{"compound": "double perovskite Ba2CoMoO6", "method": "SCAN", "total magnetic moment per atom [μ_B/atom]": 0.30}
{"compound": "Pb2TiHfO6", "space_group": "P4/mmm", "method": "r²SCAN", "average distance from each atom to its closest neighbor [Å]": 2.145, "a [Å]": 4.049, "lattice parameter c [Å]": 8.017}
{"compound": "ScBiSb2Te6", "system": "freestanding sheet, in-plane strain: +1%, biaxial", "method": "r²SCAN", "remark": "doubtful", "electron affinity χ [eV]": 3.99}
{"compound": "BaMgTe4", "space_group": "P21/c", "method": "LAK", "mean atomic volume [Å³/atom]": 38.4}
{"compound": "tetragonal PbTiO3", "system": "uniaxial [001] strain of +0.8%", "lab value": "unstrained PbTiO3 (P4mm): electronic permittivity 6.25, refractive index 2.6977 (at 589 nm)", "method": "GGA-PBE", "lowest optical-branch frequency at the BZ center (negative for an imaginary mode) [cm⁻¹]": 94.30, "ε_∞ (isotropic average)": 6.108, "n_∞ (orientational average)": 2.471, "n_e − n_o": -0.061}
{"compound": "Pd2Ni2AuIn5", "space_group": "Pm", "system": "+2% biaxial strain in the (001) plane, other dimensions held", "method": "GGA-PBE", "remark": "doubtful", "N(E) within ~0.2 eV of E_F [states/eV per atom]": 0.423}
{"compound": "L10 NiFe", "space_group": "P4/mmm, #123", "system": "uniaxial [001] strain of +0.75%", "lab value": "unstrained NiFe (tetrataenite, P4/mmm): density 8.275 g/cm³ (calculated from cell); unstrained NiFe (tetrataenite, tetraauricupride type, P4/mmm): a = 2.533, c = 3.582 Å (primitive tetragonal cell, Z=1)", "method": "GGA-PBE", "a [Å]": 2.510, "lattice parameter c [Å]": 3.600, "density ρ [g/cm^3]": 8.388, "average distance from each atom to its closest neighbor [Å]": 2.510, "d_min(Fe–first shell) [Å]": 2.510, "largest Fe–ligand distance in the first coordination shell [Å]": 2.528}
{"compound": "FeSi-type RuSi", "system": "(001) biaxial strain, ε_∥ = +1.5%, ε_⊥ = 0", "method": "GGA-PBEsol", "lowest optical-branch frequency at the BZ center (negative for an imaginary mode) [cm⁻¹]": 159.2}
{"compound": "PtPdNi2Si4", "space_group": "Pm, #6", "system": "uniaxially strained by +1.5% along [010], zero transverse strain", "method": "RPBE", "calculated band gap [eV]": 0.00}
{"compound": "SrTiO3", "space_group": "R3m, #160", "lab value": "SrTiO3 (Pm-3m): volume 11.85 Å³/atom (diffraction)", "method": "PET-OMat-S+D3(BJ) (machine-learned potential)", "mean atomic volume [Å³/atom]": 12.0}
{"compound": "CuWO4", "space_group": "P-1, #2", "system": "uniaxial [010] strain of +1%", "lab value": "unstrained CuWO4 (P-1): band gap 2.25 eV", "method": "GGA-PBE", "remark": "doubtful: the gap is so narrow that the bands may be crossed or inverted", "calculated band gap [eV]": 0.09}
{"compound": "Sr6FeNi3O12", "space_group": "R32, #155", "method": "PBE+U", "mean atomic volume [Å³/atom]": 13.3}